{"formula": "ordered Mg0.5Hg0.5F", "sg": "R-3m", "xc": "PBEsol", "cell volume per atom [Å3/atom]": 17.6}
{"formula": "Ag3Ga2AlSe6", "sg": "I-4", "xc": "r2SCAN", "cell volume per atom [Å3/atom]": 24.8}
{"formula": "Sc3As2S", "sg": "C2/m", "xc": "r2SCAN", "cell volume per atom [Å3/atom]": 19.6}
{"formula": "MnHfSb2", "sg": "P-3m1", "xc": "PBEsol", "cell volume per atom [Å3/atom]": 21.4}
{"formula": "Zr2Ru2Ir3Rh", "sg": "Fmmm", "xc": "r2SCAN", "cell volume per atom [Å3/atom]": 15.4}
{"formula": "Pt3AgCu4", "sg": "Pmm2", "xc": "HSE03", "cell volume per atom [Å3/atom]": 14.0}
{"formula": "LaTl5Te4", "sg": "C2/m", "xc": "MACE-MPA-0 (machine-learned potential)", "cell volume per atom [Å3/atom]": 39.6}
{"formula": "CdHgSSe", "sg": "P3m1", "xc": "r2SCAN", "cell volume per atom [Å3/atom]": 27.5}
{"formula": "Zr3TiCo4Ge4", "sg": "Cm", "xc": "PET-OMat-S (machine-learned potential)", "cell volume per atom [Å3/atom]": 15.5}
{"formula": "Al5PSb2As2", "sg": "Cm", "xc": "PBEsol", "cell volume per atom [Å3/atom]": 24.7}
{"formula": "Zr2TiSe3Te3", "sg": "Cm", "xc": "rev-vdW-DF2", "cell volume per atom [Å3/atom]": 26.5}
{"formula": "AgInSe2", "sg": "Pna21", "xc": "PET-OMat-S+D3(BJ) (machine-learned potential)", "cell volume per atom [Å3/atom]": 27.8, "observed": "AgInSe2 (I-42d): volume 27.00 Å³/atom (diffraction)"}
{"formula": "RbHI2", "sg": "I4/mcm", "xc": "vdW-DF-cx", "cell volume per atom [Å3/atom]": 36.7}
{"formula": "PtSSe", "sg": "P-3m1", "xc": "rev-vdW-DF2", "cell volume per atom [Å3/atom]": 20.0}
{"formula": "BeCd3Te3Se", "sg": "R3m", "xc": "PET-MAD-S 1.6 (machine-learned potential)", "cell volume per atom [Å3/atom]": 29.9}
{"formula": "InGaCrAlO6", "sg": "R3", "xc": "PBEsol", "cell volume per atom [Å3/atom]": 10.0}